Computed values

crystal & symmetry & system & measured & theory & remark & result \\
\hline
ScInAu$_{2}$O$_{6}$ & P2/m & - & - & HISS+SOC & - & calculated minimum direct band gap 3.123 eV \\
Ge$_{5}$Si$_{3}$ & Cm & (010) biaxial strain, ε = -2% & - & r²SCAN & - & calculated minimum direct band gap 0.800 eV \\
Ag2BeGeSeTe3 & P1, no. 1 & - & - & DD-RSH-CAM & - & calculated minimum direct band gap 1.414 eV \\
CsPbO$_{6}$I & P312 & - & - & SCAN+rVV10 & - & calculated minimum direct band gap 2.050 eV \\
rhombohedral double perovskite Ba$_{2}$BiSbO$_{6}$ & - & - & - & r²SCAN & - & calculated minimum direct band gap 3.318 eV \\
B$_{2}$NAs & P$\bar{4}$m2 & at p = 7.5 GPa & - & TASK & - & calculated minimum direct band gap 0.174 eV \\
KLiMgTe$_{2}$ & I$\bar{4}$m2 & - & - & GW (G₀W₀@HSE06) & - & calculated minimum direct band gap 4.009 eV \\
MgZnO2 & P3m1 & +1% biaxial strain in the (0001) plane & MgZnO2 (alloy, P63mc): band gap = 4.5 eV (film) & r²SCAN & - & calculated minimum direct band gap 2.120 eV \\
GaClBr$_{2}$ & P1 & - & - & LDA & - & calculated minimum direct band gap 2.516 eV \\
AlBNP & Pmc2$_{1}$ & +3% (001) biaxial strain, out-of-plane dimension fixed & - & r²SCAN & - & calculated minimum direct band gap 1.042 eV \\
Ti$_{2}$ZrS$_{5}$Se & P3m1 & - & - & SCAN+rVV10 & doubtful: the gap is so narrow that the bands may be crossed or inverted & calculated minimum direct band gap 0.225 eV \\
BaSr$_{3}$Li$_{4}$Sb$_{4}$ & C2/m & - & - & HSE06 & - & calculated minimum direct band gap 1.543 eV; direction-averaged hole mass m$_{h}$ (harmonic mean) 0.226 m_0 \\
zinc-blende CdSe & F$\bar{4}$3m & - & band gap = 1.7 eV (sphalerite, 300 K, direct) & LDA & - & calculated minimum direct band gap 0.272 eV \\
Al$_{3}$AsSb$_{2}$ & P3m1 & (0001) biaxial strain, ε = -0.8% & - & r²SCAN & - & calculated minimum direct band gap 0.871 eV \\
LaPtI & P$\bar{3}$m1 & +2.25% (0001) biaxial strain, out-of-plane dimension fixed & - & HSE06+D3 & - & calculated minimum direct band gap 1.486 eV; E$_{strain}$ 8.374 meV per atom; average of the two in-plane principal stresses (tension taken as positive) 1.714 GPa \\
Bi2OS2 & P4/nmm & +3% biaxial strain in the (001) plane & unstrained Bi2OS2 (tetragonal layered, CeOBiS2 type, P4/nmm): band gap = 0.99 eV (powder, diffuse reflectance) & vdW-DF-C09 & - & calculated minimum direct band gap 0.790 eV \\